{"compound": "CuAu-ordered Ga2PAs", "space_group": "P-4m2", "method": "HSE06 hybrid DFT", "calculated energy band gap [eV]": 1.9, "observed": "Ga2PAs (alloy, F-43m): band gap = 2.0 eV (300 K)"}
{"compound": "α-AlF3", "space_group": "R-3c", "method": "GW (G0W0 from PBE)", "calculated energy band gap [eV]": 12.5, "observed": "band gap = 11.0 eV (approximate value)"}